DFT results

tetragonal LaNi4Ge2 (I4/mcm), Gd_La center, on 1 of 4 sublattice sites / r2SCAN meta-GGA / electronic DOS in a window of about ±0.4 eV centered on the Fermi energy: 0.660 states/eV per atom / spin polarisation in the vicinity of the Fermi level: -1.03 % / net spin magnetic moment per cell: 7.422 Bohr magnetons / largest on-site spin moment: 7.139 Bohr magnetons
rhombohedral NiAu4Sn10 (R-3m) / DFT (PBEsol) / electronic DOS in a window of about ±0.4 eV centered on the Fermi energy: 0.465 states/eV per atom / Hill-averaged shear modulus G_H: 7.27 GPa / VRH Young's modulus: 21.16 GPa / elastic stiffness constant C11: 95.40 GPa / elastic stiffness constant C12: 72.48 GPa / elastic stiffness constant C13: 68.83 GPa
tetragonal digallium pentatelluride (I4/m), Mo_Te center (4-fold site), on 1 of 20 sublattice sites / TM / calculated largest eigenvalue gap in the neighborhood of the Fermi level: 0.923 eV / calculated gap between the highest occupied and lowest unoccupied levels: 0.923 eV [measured: Ga2Te5 (I4/m): smallest direct gap 1.36 eV (film, optical absorption corrected for scattering)]
orthorhombic Ti4Cu4Al23Ga (Fmmm) / HISS / electronic DOS in a window of about ±0.4 eV centered on the Fermi energy: 0.232 states/eV per atom